crystal & space group & case & measured & method & remark & result \\
\hline
CaHBr & P4/nmm & +2% biaxial strain in the (001) plane & - & r2SCAN+D3(BJ) & without LO-TO splitting & highest zone-center phonon frequency 1023 cm-1 \\
rock-salt titanium nitride & - & - & formation enthalpy -337.6 kJ/mol (298.15 K) & MACE-MPA-0 (machine-learned potential) & - & formation energy -1.78 eV/atom \\
α-boron & R-3m, rhombohedral & - & B (phase not stated): band gap 1.5 eV (0 K) & PBEsol & - & calculated band gap 1.32 eV \\
Al2Ga & Cmcm, orthorhombic & - & - & PBE & - & formation energy 0.03 eV/atom \\
Si2CGe & P3m1, trigonal & - & - & r2SCAN & doubtful: it includes the strain energy of another functional's geometry & formation energy 0.36 eV/atom \\
ordered W0.25Mo0.75Se0.75Te1.25 & P3m1, trigonal & - & - & rev-vdW-DF2 & - & volume 23.5 Å³/atom \\
InPO4 (indium phosphate) & P3_121, trigonal & - & - & PBEsol & - & formation energy -2.03 eV/atom \\
ordered PbHf0.5Zr0.5O3 & P4mm, tetragonal & (110) in-plane biaxial strain of -1.6% & - & SevenNet-l3i5+D3(BJ) (machine-learned potential) & - & volume 14.2 Å³/atom \\
AgPtTa3W3 & Pmmm, orthorhombic & (001) in-plane biaxial strain of -1.5% & - & EAM (force field) & doubtful: it relaxed to a cell whose proportions differ from the given one's by over 8% & energy relative to the unstrained cell 9.020 meV/atom; mean in-plane stress, positive in tension -5.776 GPa \\
ordered Sn0.5Ge0.5SSe & - & sheet & - & HSEsol & - & calculated smallest direct gap 1.014 eV \\
Cs2HfI6 (cesium hafnium iodide) & Fm-3m, cubic & - & - & PBE & doubtful & hole mass (harmonic mean over directions) 0.936 m_e \\
InAg & P3m1, trigonal & (0001) in-plane biaxial strain of +2.4% & - & LDA & doubtful: the k-mesh, or the interpolation on it, may be too coarse & density of states within about 0.2 eV of the Fermi level 0.352 states/eV per atom \\
ordered Ge0.75Sn0.25 & P3m1, trigonal & - & - & PBE & - & volume 26.9 Å³/atom \\
B6N5P & Cm, monoclinic & (010) in-plane biaxial strain of -1% & - & AM05 & - & calculated band gap 1.38 eV \\
Ga2B3N4P & R3m, rhombohedral & - & - & LDA & doubtful: it includes the strain energy of another functional's geometry & formation energy -0.80 eV/atom \\
gamma-zirconium monohydride & - & pressurized to 12 GPa & - & PBEsol & - & calculated band gap 0.00 eV \\
Mn2ScInO6 & P-3m1, trigonal & (0001) in-plane biaxial strain of -3.6% & - & PBEsol & - & lattice constant a 3.230 Å; lattice constant c 11.90 Å; density 5.646 g/cm³; mean distance to the nearest neighbour 1.945 Å; shortest distance from O to its first shell of neighbours 1.865 Å; longest distance from O to its first shell of neighbours 1.939 Å \\
Mo6C5 & C2/m & - & - & LDA & - & formation energy -0.04 eV/atom \\
CuPb2TeO6 & I4/m, tetragonal & (001) in-plane biaxial strain of +1% & - & PBEsol & - & net magnetic moment 0.10 μB/atom \\
27R-silicon carbide & - & (0001) in-plane biaxial strain of +1.2% & - & EDIP (force field) & - & energy relative to the unstrained cell 4.660 meV/atom; mean in-plane stress, positive in tension 5.921 GPa \\
Eu2Os3B5 & C2 & - & b = 4.071, c = 8.001 Å (diffraction, on the paper's own axes) & PBE+U & - & lattice constant a 10.82 Å; lattice constant b 4.086 Å; lattice constant c 8.036 Å; β of the conventional cell 124.5 ° \\
B2NP & P-6m2, hexagonal & - & - & vdW-DF & doubtful: the gap is so narrow that the bands may be inverted & hole mass (harmonic mean over directions) 0.159 m_e \\
ordered ZnSn0.5Si0.5N2 & Pc, monoclinic & - & - & MACE-MPA-0 (machine-learned potential) & - & formation energy -0.37 eV/atom \\
LiNO3 (lithium nitrate) & R-3c, rhombohedral & +2.25% axial strain in the [11-20] direction & - & PBEsol & - & calculated smallest direct gap 3.353 eV \\